## Ga2PAs (P3m1)
WC results
C33: 169.3 GPa
C44: 38.29 GPa
Hill-averaged Poisson ratio: 0.245
empirically predicted hardness HV: 7.025 GPa
longitudinal sound speed in the polycrystalline material: 5.426 km/s
transverse wave speed cT in a polycrystalline solid: 3.153 km/s

## trigonal LaLuO₃ (P-3m1, trigonal)
PBE results
electron effective mass m*: 1.55 m₀

## orthorhombic SrLa (Cmmm, orthorhombic), at the lattice parameters of SrEu
PBEsol results
highest Γ-point phonon frequency of the simulation cell: 94.75 cm^-1

## cubic CoNiSi (F-43m, cubic)
LDA results
remark: doubtful
volume per atom: 12.0 Å³ per atom

## orthorhombic Ga₂Al₂AsP₃ (Fmm2, orthorhombic), +2% strain along the [010] axis, no transverse cell relaxation
PBE results
theoretical energy band gap: 1.26 eV

## tetragonal MgPbS₂ (P4/mmm, tetragonal)
PET-MAD-S 1.6 (machine-learned potential) results
C44: 25.10 GPa
Hill-averaged Poisson ratio: 0.276
longitudinal sound speed in the polycrystalline material: 4.537 km/s
transverse wave speed cT in a polycrystalline solid: 2.523 km/s
θD from elastic constants: 294.5 K

## rhombohedral InS (R3m, rhombohedral)
PBE+D3(BJ) results
volume per atom: 26.3 Å³ per atom
lab value: InS (Pnnm): volume = 23.29 Å³/atom (diffraction)

## trigonal ZrWMo₂N₄ (P-3m1, trigonal), -1.5% isotropic strain within the (11-20) plane
SevenNet-l3i5 (machine-learned potential) results
volume per atom: 10.7 Å³ per atom